compound; symmetry; system; theory; result; experiment
Sc5O7; C2/m; -; DFT (r2SCAN); lowest principal value of ρ_e-ph at 300 K from the r2SCAN functional 27.27 μΩ·cm; -
DyFe2B2; #139; -; DFT (r2SCAN); "D_calc 8.32 g/cc; E_hull (compound itself excluded from the hull) 47 meV/atom; N(E_F) 0.33 per eV per atom"; -
KCu(CO3)F; Pmc21; -; DFT (r2SCAN); bulk modulus K 60 GPa; -
Ga2Al2GeO8; #12; -; DFT (r2SCAN); magnetic moment 0.0 Bohr magnetons per atom; -
MnFe3; Pm-3n; -; DFT (r2SCAN); "maximum on-site magnetic moment 3.24 μ_B; spontaneous magnetization 1.14 T; absolute value of the spin polarization at E_F 45 %; energy gain of the FM state over the most stable alternative spin configuration -63 meV per magnetic atom"; -
YWN2; #2; temperature: 300, grain: 20; Boltzmann equation in r²SCAN+rVV10; "average lattice thermal conductivity at 300 K from the Boltzmann transport equation with r2SCAN 14.87 W/m·K; 300 K lattice thermal conductivity (LTC) in the lowest-κ direction from r2SCAN Boltzmann transport calculations 13.13 W/m·K; max-to-min anisotropy ratio of the phonon thermal conductivity at 300 K from r²SCAN BTE calculations 1.33; average phonon broadening relative to mode frequency at 300 K from the BTE with the r2SCAN functional 0.62 %; r2SCAN BTE coherent share of κ_lat at 300 K 1.07 %; average κ_lat (r2SCAN+vdW, 300 K, grain size 20 nm) 5.05 W/m·K"; -
Li3CdIn; #160; -; DFT (PBEsol); bulk modulus K 34 GPa; -
YRuB2; #62; -; anisotropic Eliashberg theory in PBEsol; critical temperature within the anisotropic Migdal–Eliashberg formalism 18.3 K; superconducting temperature 7.8 K (roughly, by magnetic susceptibility, on a polycrystal)